Simulation summary

[r2SCAN meta-GGA] wurtzite BeTe, under 4 GPa (remark: without LO-TO splitting): top optical phonon = 540 cm-1; vs experimental value: BeTe (F-43m): highest zone-centre phonon = 461 cm⁻¹ (film, Raman scattering)
[r2SCAN meta-GGA] Cu4HfPt (F-43m) (remark: without LO-TO splitting): top optical phonon = 355 cm-1
[r2SCAN meta-GGA] Ag2RuW (I-4m2) (remark: without LO-TO splitting): top optical phonon = 209 cm-1
[r2SCAN meta-GGA] Li2Nb2SSe3 (P3m1), uniaxial strain ε = +1.5% along [11-20] (remark: without LO-TO splitting): top optical phonon = 413 cm-1
[r²SCAN+D3(BJ)] S3Se3SnW2 (Cm), ε_biax = +0.8% in the (001) plane (remark: without LO-TO splitting): top optical phonon = 381 cm-1
[DFT (PBEsol)] Ca2CdSe4Zn (R3m) (remark: without LO-TO splitting): top optical phonon = 266 cm-1
[r2SCAN meta-GGA] InGaAlP3 (Cm) (remark: without LO-TO splitting): top optical phonon = 428 cm-1
[PET-OMAD-S+D3(BJ) (machine-learned potential)] ScGaAl2N4 (R3m) (remark: without LO-TO splitting): top optical phonon = 795 cm-1
[PET-MAD-S 1.6 (machine-learned potential)] Pb6S2SeTe3 (C2/m) (remark: without LO-TO splitting): top optical phonon = 157 cm-1
[SevenNet-0 (machine-learned potential)] Au2Pt3Rh3Zn4 (I4/mmm), uniaxial strain ε = -0.8% along [001] (remark: without LO-TO splitting): top optical phonon = 203 cm-1
[HSE06 hybrid DFT] 1T-PdSe2 (P-3m1) (remark: without LO-TO splitting): top optical phonon = 249 cm-1; vs experimental value: PdSe2 (orthorhombic puckered pentagonal layered, Pbca): highest zone-centre phonon = 271.5 cm⁻¹ (300 K, Raman)
[HSE06 hybrid DFT] MgNi2ScY (I-4m2), cell parameters taken from MgYScPt2 (remark: without LO-TO splitting): top optical phonon = 320 cm-1
[WC] BaF6V (R-3m) (remark: without LO-TO splitting): top optical phonon = 621 cm-1
[DFT (PBEsol)] As4W3 (I4/mmm) (remark: without LO-TO splitting): top optical phonon = 239 cm-1
[HSE06 hybrid DFT] HNPb2 (P-3m1) (remark: without LO-TO splitting): top optical phonon = 541 cm-1
[DFT (PBEsol)] GeI2Sr4Te (P2/m), uniaxial strain ε = -1.5% along [100] (remark: without LO-TO splitting): top optical phonon = 163 cm-1